Calculated properties

| crystal | symmetry | case | theory | remark | average volume per atom [Å3/atom] | lab value |
|---|---|---|---|---|---|---|
| intermetallic FeIn | P4/mmm | - | r²SCAN | doubtful: it relaxed to a cell whose proportions differ from the given one's by over 8% | 17 | - |
| V4ZnC2S | P-6m2 | - | GGA-PBEsol | - | 11 | - |
| h-TiAl2 | - | - | r2SCAN+rVV10 | - | 16 | volume = 16.09 Å³/atom (diffraction) |
| intermetallic Ni2Sn3 | P-3m1 | - | r²SCAN | - | 19 | - |
| Sc2AlC MAX phase | - | - | r2SCAN+rVV10 | - | 18 | - |
| intermetallic Zr2PdAu | Fm-3m | - | HSE | - | 19 | - |
| Sr2AsI | R-3m | -1.5% uniaxial strain along [1-100] | CHGNet 0.3.0+D3(BJ) (machine-learned potential) | - | 34 | - |
| V2MoO8 | Cmm2 | -2.25% uniaxial strain along [010] | GGA-PBEsol | - | 13 | unstrained V2MoO8 (Cmm2): volume = 13.18 Å³/atom (diffraction) |
| Ga4Al2N5Sb | P3m1 | - | r²SCAN | - | 14 | - |
| Li2AcAlTe2SeS | Cm | - | r²SCAN | - | 26 | - |
| cobalt molybdenum nitride (Co3MoN4) | Pmn21 | - | r2SCAN+rVV10 | - | 10 | - |
| TeOF2 | P1 | - | r2SCAN+D3(BJ) | - | 15 | TeOF2 (P21): volume = 15.07 Å³/atom (diffraction) |